{"formula": "ordered Ge0.0625Si0.9375", "sg": "Amm2", "case": "biaxially strained by +1.5% in the (010) plane", "xc": "revTPSS", "remark": "doubtful", "electron band mass [m_0]": 0.48}
{"formula": "ordered In0.5Al0.5Bi", "sg": "P3m1", "xc": "rSCAN", "ΔH_f [eV atom⁻¹]": -0.01}
{"formula": "Y2Sc4InN7", "sg": "R3m", "xc": "LAK", "remark": "doubtful: it includes the strain energy of another functional's geometry", "ΔH_f [eV atom⁻¹]": -1.69}
{"formula": "ordered Ge1.5Si1.5N4", "sg": "C2", "xc": "GGA-PBEsol", "smallest first-neighbour distance of silicon [angstrom]": 1.733, "maximum distance from Si to its first-shell neighbors [angstrom]": 1.761}
{"formula": "gallium arsenide (GaAs)", "case": "biaxially strained by -3% in the (001) plane", "xc": "revPBE", "average volume per atom [Å^3/atom]": 23.6, "observed": "unstrained GaAs (F-43m): volume = 22.59 Å³/atom (diffraction)"}
{"formula": "CdMnZnTe3", "sg": "Imm2", "xc": "AM05", "calculated VBM–CBM gap [eV]": 0.31}
{"formula": "HfSi3C4", "sg": "P-4m2", "xc": "PBE0", "calculated VBM–CBM gap [eV]": 2.13}
{"formula": "β-copper(I) tetraiodomercurate(II)", "case": "biaxially strained by +2.4% in the (100) plane", "xc": "GGA-PBEsol", "electron band mass [m_0]": 0.15}